At the r2SCAN level, a (11-20) film of NbSiC₂ (≈8 Å thick, Nb → Ta substitution at the outermost Nb sites) shows a WF of 4.1 eV.
At the r2SCAN level, the (11-20) surface of ZrSiC2 (R3m) (6.6 Å film) shows an electron affinity (EA) of 2.7 eV.
At the PBEsol level, ordered Ta₀.₅Nb₁.₅O₅ (Pm, No. 6) (remark: doubtful) shows an orientationally averaged effective hole mass (harmonic average) of 5.046 mₑ.
At the r2SCAN level, ordered PbS₀.₅Se₀.₅ (R3̄m, No. 166) shows a calculated energy gap of 0.7 eV. In the lab, PbS0.5Se0.5 (alloy, Fm-3m) shows a band gap of 0.33 eV (300 K).
At the PBE level, a Ga-for-Ge substitution in ilmenite-type zinc metagermanate (R3̄, No. 148) (1 out of 8) shows a calculated widest DOS gap near the Fermi level EF of 2.067 eV and a calculated electronic gap between occupied and empty levels of 0.000 eV.
According to PBE, thortveitite-type Mg2As2O7 (C2/m) has an a of 6.641 Å, a unit-cell parameter b of 8.685 Å, a lattice constant c of 4.845 Å, a ρ of 3.792 g/cm³, an average nearest-neighbor distance ⟨dNN⟩ of 1.780 Å and a lattice parameter β (conventional cell) of 103.4 deg. When it is measured, a = 6.567, b = 8.524, c = 4.739 Å (X-ray diffraction, on the paper's own axes) and the density is 3.982 g/cm³ (thortveitite type, directly measured density).
At the rVV10 level, ordered Sn₀.₂₅Ge₀.₇₅O (I4mm, No. 107) (remark: doubtful: the cell and its end members may not have kept one structure) shows a mixing enthalpy with respect to P4/nmm SnO and P4/nmm GeO of 4.916 meV atom⁻¹.
According to r2SCAN, Pb substituting for In in In (Im-3m) (1 in 32) has a substitution energy of 0.1 eV.